Computed values

LAK run on tetragonal ordered Zr0.5Ti0.5Pd (P4/mmm, tetragonal), -1.5% biaxial strain in the (001) plane finished: DOS near E_F (about ±0.2 eV) = 0.850 states/eV per atom, mean magnitude of the group velocity on the Fermi surface = 4.000 10⁵ m/s, E_strained − E_unstrained = 4.709 meV/atom, average in-plane stress (tensile positive) = -2.828 GPa
PET-OMat-S (machine-learned potential) run on Na2PdS2 (Cmc21) finished: K_0 = 39 GPa
PET-OMat-S (machine-learned potential) run on Pd6CoSi7 (P4/mmm) finished: formation enthalpy = -0.3 eV/atom
r2SCAN run on trigonal IrMgRbCl6 (P312, trigonal) finished: median ħω of optical transitions = 9.718 eV
PET-OMat-S (machine-learned potential) run on trigonal MnLiCs2H6 (P-3m1, trigonal) finished: lowest q = 0 optical phonon frequency ν_opt (minus sign if imaginary) = 45.88 cm⁻¹
revTPSS run on trigonal ordered WS0.5Se0.5Te (P3m1, trigonal) finished: calculated VBM–CBM gap = 0.5 eV
PBEsol run on monoclinic NiSe2 (C2/m, monoclinic), +1.2% biaxial strain in the (001) plane finished: average volume per atom = 17 A^3/atom [experiment: unstrained NiSe2 (Pa-3): volume 17.67 Å³/atom (diffraction)]
PBEsol run on ScMnPt2 (P4/mmm) finished: elastic stiffness constant C12 = 126.5 GPa, elastic stiffness constant C13 = 146.5 GPa, elastic stiffness constant C33 = 288.7 GPa, elastic stiffness constant C44 = 99.97 GPa, maximum atom-resolved spin moment = 3.553 Bohr magnetons, orbital contribution to the magnetic moment of the most magnetic element = 0.038 Bohr magnetons
mBEEF run on trigonal HgCa2O3 (P-3m1, trigonal) finished: average volume per atom = 14 A^3/atom
PET-OMat-S (machine-learned potential) run on Mg4SnS2Se3 (R-3m) (remark: without LO-TO splitting) finished: ω_max(Γ) = 328 cm⁻¹
AM05 run on monoclinic La2SiO5 (C2/c, monoclinic), +3% biaxial strain in the (001) plane finished: hole effective mass (harmonic mean over directions) = 2.557 mₑ
r2SCAN run on SrPb2Te3 (Immm) finished: lowest q = 0 optical phonon frequency ν_opt (minus sign if imaginary) = 22.30 cm⁻¹
rVV10 run on C9H11NO3 (P1) finished: lowest q = 0 optical phonon frequency ν_opt (minus sign if imaginary) = 74.80 cm⁻¹
HSE06 run on cubic AuMo2Se4 (Fd-3m, cubic), on the lattice of Cr2AuSe4 finished: calculated VBM–CBM gap = 0.0 eV
EV93 run on orthorhombic CoZnO2 (Pmmm, orthorhombic) finished: maximum atom-resolved spin moment = 2.448 Bohr magnetons
r2SCAN run on Cu2CdGeTe4 (C2) finished: energy relative to the ordered I-42m structure = 14.14 meV/atom